Simulation summary

r2SCAN+D3(BJ) gives WMoSc2Mg2O8 (space group C2/m, no. 12) (remark: not the ground state; doubtful: the cells may be in different spin or electronic states, so their differences needn't come from the stated change) a V/N of 11.5 Å³ per atom. MACE-MPA-0 (machine-learned potential) predicts that Al2FeMn (space group P4/mmm, no. 123) (+2% biaxial strain in the (100) plane) has a V/N of 12.7 Å³ per atom. DFT (r2SCAN) predicts that Zn4BeTe5 (space group I-4m2, no. 119) has a V/N of 27.3 Å³ per atom. DFT (r2SCAN) predicts that Ag2K6IBr3 (space group C2, no. 5) has a V/N of 39.3 Å³ per atom. OFR2 gives Sc2HfGaC (space group P4/mmm) a V/N of 17.3 Å³ per atom. DFT (r2SCAN) gives ordered GaSb0.75P0.25 (space group P-43m, no. 215) (-4.5% uniaxial strain along [111]) a V/N of 25.8 Å³ per atom. DFT (r2SCAN) predicts that In4P2AsSb (space group I-4) has a V/N of 28.6 Å³ per atom. hybrid DFT (HSE06) predicts that LaPtIn3 (space group I4mm) (+1% biaxial strain in the (001) plane) has a V/N of 25.1 Å³ per atom. DFT-PBEsol gives wurtzite SiC (+1.2% uniaxial strain along [1-100]) a V/N of 10.4 Å³ per atom. In the lab, unstrained SiC (P63mc) shows a volume of 10.34 Å³/atom (diffraction). HSEsol predicts that Sb3AlNAs3 (space group Cm) has a V/N of 24.2 Å³ per atom. DFT-PBEsol gives InP (space group P-6m2, no. 187) a V/N of 21.1 Å³ per atom. Experimentally, InP (F-43m) has a volume of 25.27 Å³/atom (diffraction). SCAN gives ordered ZnS0.5Se0.5 (space group P-4m2, no. 115) (at 1.5 GPa) (remark: doubtful: the cell isn't fully relaxed) a V/N of 20.5 Å³ per atom. SevenNet-0 (machine-learned potential) predicts that Sc2TiInO (space group P4/mmm) (remark: doubtful: it relaxed to a cell whose proportions differ from the given one's by over 8%) has a V/N of 17.0 Å³ per atom. PET-OMAD-S (machine-learned potential) predicts that MgP4 (space group P21/c, no. 14) has a V/N of 19.3 Å³ per atom. Experiment gives it a volume of 19.46 Å³/atom (diffraction). PET-MAD-S 1.6+D3(BJ) (machine-learned potential) predicts that V2Mg3O8 (space group Cmce, no. 64) (+1% biaxial strain in the (001) plane) has a V/N of 11.0 Å³ per atom. HSE12+SOC gives ordered BaZn0.5Cd0.5 (space group Fm-3m, no. 225) a V/N of 37.3 Å³ per atom. MACE-MPA-0+D3(BJ) (machine-learned potential) predicts that Ag2NaTa3O9 (space group P-3m1) has a V/N of 12.6 Å³ per atom. SevenNet-l3i5 (machine-learned potential) gives In3Cd3P3Se2S (space group Cm, no. 8) a V/N of 27.7 Å³ per atom. hybrid DFT (HSE06) predicts that SrB2ZrS3O3 (space group P1, no. 1) has a V/N of 16.7 Å³ per atom. DFT (r2SCAN) predicts that ordered Cs1.5Li1.5As (space group R-3m, no. 166) has a V/N of 34.2 Å³ per atom. DFT (LDA) gives zinc-blende CdTe (space group F-43m, no. 216) a V/N of 33.1 Å³ per atom. Experimentally, CdTe (F-43m) has a volume of 34.01 Å³/atom (diffraction). DFT (r2SCAN) predicts that BAlAs2 (space group Pmm2) (+1.5% biaxial strain in the (001) plane) has a V/N of 18.3 Å³ per atom. DFT (LDA) predicts that monoclinic NbAlO4 (space group C2/m, no. 12) has a V/N of 11.4 Å³ per atom. hybrid DFT (HSE06) gives AuAgCs3Cl2Br3 (space group I4mm, no. 107) a V/N of 38.2 Å³ per atom.